First-principles data

HSE run on Au3Ag2 (space group P4/m), (110) surface, t_film = 9.0 Å (remark: doubtful: it includes the strain energy of another functional's geometry) finished: specific surface energy = 1.03 J m-2
r²SCAN run on Ru7Ir3 (space group P-6m2), iron replacing ruthenium (site 4 of 4), x_Fe = 4.76% (remark: doubtful) finished: M_tot per cell = 2.098 μB
HSEsol run on CaMg8Y3 (space group P3m1) finished: density of states within about 0.4 eV of the Fermi energy = 0.733 states/eV per atom
r²SCAN run on Au2In3Sn (space group P-4m2), neutral indium-on-gold antisite, 24-atom simulation cell, with respect to the elemental phases finished: formation energy E_f = 1.10 eV
r²SCAN+D3(BJ) run on CdSn2I6 (space group C2/m), freestanding sheet, number of layers: 2 finished: EA = 3.75 eV
r²SCAN+D3(BJ) run on HgTeCl (space group P-1) finished: volume = 31.3 Å3/atom
r²SCAN run on Sc2ZrIr9 (space group P4/mmm), neutral interstitial nitrogen atom, 24-atom simulation cell, with respect to the elemental phases finished: formation energy E_f = 0.94 eV
MACE-MPA-0 (machine-learned potential) run on Zr4CoNi3Bi4 (space group P-43m) finished: bulk modulus K = 124 GPa
r²SCAN+D3(BJ)-ATM run on Cs2UO4 (space group I4/mmm), (100) surface, t_film = 10.9 Å finished: ionization energy = 3.45 eV
TASK run on KGdTe2 (space group R-3m), (11-20) surface, t_film = 8.9 Å finished: max. atomic spin moment ms = 6.809 μB
LDA run on AgSbSe3 (space group C2/m), (100) surface, 6.8 Å film finished: density of states within about 0.2 eV of the Fermi energy = 0.394 states/eV per atom
r²SCAN+D3(BJ)-ATM run on LiSr2AgO4 (space group P4/mmm), neutral oxygen self-interstitial, 32-atom simulation cell, with respect to the elemental phases finished: formation energy E_f = 0.80 eV
B3LYP run on CaV2O5 (space group Pmmn), niobium replacing vanadium, x_Nb = 12.5% (remark: not the ground state; doubtful: the moment doesn't fit the electron count, so bands are partly filled on this k-mesh) finished: theoretical largest gap near EF = 2.229 eV, theoretical HOMO-LUMO energy gap ΔEHL = 0.000 eV, M_tot per cell = 7.001 μB, max. atomic spin moment ms = 1.101 μB
PET-OMat-S (machine-learned potential) run on Ba3Ga2 (space group P4/mbm), neutral gallium monovacancy, 40-atom simulation cell, Ba-rich chemical potentials finished: formation energy E_f = 0.17 eV
r²SCAN-L run on Sr2Au3Al6 (space group P31m), La substituting for Sr, 1 in 6 (remark: doubtful: it includes the strain energy of another functional's geometry) finished: energy of substitution = -0.59 eV
MS0 run on L12 Ni3In finished: theoretical electronic band gap = 0.00 eV; vs experimental value: Ni3In (P63/mmc): band gap = 0 eV (a metal, no gap)
HISS run on Sr2MgZnBi4 (space group I-4m2), (100) surface, 4.5 Å film finished: theoretical electronic band gap = 1.00 eV
GGA-PBEsol run on Sr8AuAs5 (space group I-4), lanthanum replacing strontium (site 2 of 2), 1 in every 16 substituted finished: M_tot per cell = 1 μB
SevenNet-l3i5+D3(BJ) (machine-learned potential) run on ordered Ta1.25Nb0.75O3 (space group P1) finished: enthalpy of formation = -2.35 eV/atom
HSE run on beta-B3Si, rhodium replacing silicon (site 1 of 2), 1 in every 8 substituted finished: theoretical largest gap near EF = 0.757 eV, theoretical HOMO-LUMO energy gap ΔEHL = 0.757 eV, M_tot per cell = 1 μB, max. atomic spin moment ms = 0.409 μB; vs experimental value: undoped B3Si (Imma): band gap = 2.0 eV (diffuse reflectance)
r²SCAN+SOC run on HfSb2 (space group I4/mcm), (101) surface, 11.3 Å film finished: density of states within about 0.2 eV of the Fermi energy = 0.381 states/eV per atom
GGA-PBEsol run on Hf4C3Sb (space group P6_3/mmc), neutral carbon monovacancy (site 1 of 2), supercell of 48 atoms finished: density of states within about 0.4 eV of the Fermi energy = 0.339 states/eV per atom
GGA-PBEsol run on ScMoB2 (space group Amm2), neutral B vacancy (8-fold site), 28-atom cell finished: density of states within about 0.4 eV of the Fermi energy = 0.480 states/eV per atom
r²SCAN+rVV10 run on Co3AlSi5 (space group C2/c), (100) surface, t_film = 11.4 Å (remark: doubtful: it includes the strain energy of another functional's geometry) finished: specific surface energy = 2.10 J m-2